Crystal	Symmetry	Theory	Shear modulus [GPa]	Young's modulus [GPa]	measured
tetragonal CsCaFe4P4	P4/mmm	DFT (r2SCAN)	44	104	-
monoclinic PbSe3	P21/m	r²SCAN+rVV10	11	28	-
orthorhombic Hg4TeS3	Pmn21	DFT (r2SCAN)	13	37	-
tetragonal La3Ir2B2N3	I4/mmm	DFT (PBEsol)	76	201	-
Zr3N4	Pnma	DFT (r2SCAN)	97	250	Zr3N4 (Pnma): Young's modulus = 171.5 GPa (film, mean of five paired hardness and modulus readings)
monoclinic Zr3ZnGa3	C2/m	DFT (r2SCAN)	78	193	-
monoclinic AgCdInSe3	Cm	r²SCAN+rVV10	12	35	-
In2V2O7	Pnma	r²SCAN+U	80	214	-
PbFe3(PO4)(SO4)(OH)6	R3m	r²SCAN+U	47	115	-
Hf36SnSi17C18	P-6m2	DFT (r2SCAN)	114	280	-
monoclinic Al2Se2S	Cc	r²SCAN+rVV10	25	61	-
monoclinic platinum sesquisulfide	C2/m	r²SCAN+D4	25	65	-
Ni7SnGe12O32	Cm	r²SCAN+U	62	163	-
orthorhombic thorium digermanide	Cmmm	DFT (r2SCAN)	55	138	-
hexagonal Zr3Al3C5	P63/mmc	DFT (LDA)	167	399	shear modulus = 157 GPa (ceramic), Young's modulus = 374 GPa (ceramic)
defect chalcopyrite mercury thiogallate	-	DFT (r2SCAN)	23	59	-